1. CaMgZn4 [F-43m, no. 216]: DFT-r2SCAN energy width of the hyperbolic regime 0.00 eV, CIELAB chroma 6, L* 89, a* -3, CIELAB b* -5, lowest of the three principal plasma energies 6.23 eV
2. LaBr3(ClO2)2 [P2/m, no. 10]: r2SCAN+rVV10 calculated offset of the lowest direct gap above the band gap E_g in a free-standing single layer 0.02 eV, depth of the highest occupied state below the vacuum level in an isolated layer 5.76 eV, vacuum potential step across an isolated monolayer 0.00 eV, calculated bandgap difference ΔE_g (isolated layer minus bulk crystal) 0.93 eV, net magnetic moment per unit area of a freestanding monolayer 0 μB per nm²
3. LiHgBi [F-43m]: DFT-r2SCAN formation energy per atom -0.27 eV per atom
4. LiBiS2 [P-3m1, no. 164]: r2SCAN+D4 cell volume per atom 21.3 Å³ per atom
5. Li2UO4 [Pbam, no. 55], temperature: 300: DFT-r2SCAN maximum directional lattice thermal conductivity at 300 K from the Boltzmann transport equation with r2SCAN 17.96 W/(m·K), κ_lat along the lowest-conductivity axis (T = 300 K, r²SCAN) 5.06 W/(m·K), κ_ph anisotropy (most conductive over least conductive direction) at T = 300 K in r2SCAN 3.6, lattice contribution to the thermal conductivity at 300 K (directional average, single isotope per element, r2SCAN + BTE) 9.65 W/(m·K), mean relative phonon linewidth at 300 K (r2SCAN) 2.5 %, Γ_4ph/Γ_total of heat-carrying phonons at 300 K (r2SCAN, BTE) 6 %
6. OsAsP [Pmn21]: r2SCAN+rVV10 magnetic moment per atom 0.00 Bohr magnetons per atom
7. HgTe [F-43m, no. 216]: DFT-r2SCAN D_calc 7.68 g cm⁻³, cohesive energy (E_coh) 1.57 eV per atom, electronic DOS g(E_F) 0.005 per eV per atom; vs lab value: density = 8.21 g/cm³ (zincblende), cohesive energy = 71.7 kcal/mol
8. BiSeI [Pnma, no. 62]: r2SCAN+rVV10 frequency of the softest optical mode at the Brillouin-zone center 23 1/cm, highest Γ-point phonon frequency including LO–TO splitting 194 1/cm, average polar-mode frequency ⟨ω⟩ 49 1/cm
9. KCu3S2 [P-3m1, no. 164], element: K: r2SCAN, harmonic lowest zone-centre optical mode frequency calculated with r2SCAN (negative if imaginary) 70 1/cm, ω_max(Γ) (r2SCAN, no LO-TO splitting) 432 1/cm, ω_min at cell-doubling q-points (r2SCAN, negative if imaginary) 37 1/cm, largest imaginary phonon frequency (r2SCAN, given as negative, 0 if none) 0 1/cm, highest frequency in the r²SCAN phonon dispersion 440 1/cm, mean phonon wavenumber at the r²SCAN level 173 1/cm
10. CaInSbTe [P3m1, no. 156]: HSE06, on the structure from r2SCAN+rVV10 ε_∞ (HSE06) 9.65
11. Mg3GeSe4 [R3m, no. 160]: r2SCAN+rVV10 CBM effective mass 0.22 m_0
12. ScIrGe [Pnma, no. 62]: r2SCAN+rVV10 cell volume per atom 16.5 Å³ per atom
13. Nb5Te4 [I4/m]: r2SCAN, for the best-conducting or the mean polarisation (remark: above a zero of ε1 at 1.55 eV that is too damped to count) lowest plasmon energy (best-conducting or mean polarization) 19.86 eV
14. Cs3Sn2Sb2Br [Fmmm, no. 69]: DFT-r2SCAN calculated electronic band gap 0.95 eV
15. Ga2Se3 [R-3m, no. 166]: r2SCAN+rVV10 calculated electronic band gap 0.00 eV; vs lab value: Ga2Se3 (β, Cc): band gap = 1.96 eV (300 K, indirect, electroabsorption)
16. rhombohedral CsGeI3: DFT-r2SCAN cell volume per atom 44.6 Å³ per atom; vs lab value: volume = 42.79 Å³/atom (293 K, diffraction)
17. rock-salt LaS: r2SCAN+rVV10 D_calc 5.63 g cm⁻³, energy above the lowest-energy combination of other phases -146 meV per atom, cohesive energy (E_coh) 6.12 eV per atom, electronic DOS g(E_F) 0.57 per eV per atom; vs lab value: density = 5.75 g/cm³ (293 K), cohesive energy = 281 kcal/mol (298 K)
18. K6Ti2O7 [P21/c, no. 14]: r2SCAN+rVV10 cell volume per atom 18.7 Å³ per atom; vs lab value: volume = 19.16 Å³/atom (diffraction)
19. Ba4PdTe3 [Im-3m, no. 229]: r2SCAN+rVV10 D_calc 6.09 g cm⁻³, energy above the lowest-energy combination of other phases 170 meV per atom, cohesive energy (E_coh) 4.16 eV per atom
20. PbYBiSe4 [P2/m, no. 10]: DFT-HSE06 calculated electronic band gap 0.73 eV
21. TiGaAl2 [I4/mmm]: DFT-PBEsol phonon contribution to the resistivity at T = 300 K along the best-conducting axis 9.73 uOhm cm, electrical resistivity anisotropy ratio (max/min) 1.15, electron-phonon resistivity at 77 K in the Ziman approximation 0.95 uOhm cm, temperature coefficient of the phonon-limited resistivity at 300 K 0.40 % per K, electron mean free time in the Drude model at 300 K 24.5 fs, plasma frequency (PBEsol) 4.43 eV
22. TmRu3B2 [P6/mmm]: r2SCAN, at 300 K with vibrations phonon-corrected volume V at 300 K from the r2SCAN meta-GGA 13.03 Å³ per atom; vs lab value: volume = 12.97 Å³/atom (diffraction)
23. CdSiAs2 [P-42c, no. 112]: DFT-HSE06 calculated electronic band gap 0.48 eV; vs lab value: CdSiAs2 (chalcopyrite, I-42d): band gap = 1.55 eV (at Γ)
24. LuRh3H4 [Pm-3m, no. 221]: DFT-r2SCAN cell volume per atom 8.9 Å³ per atom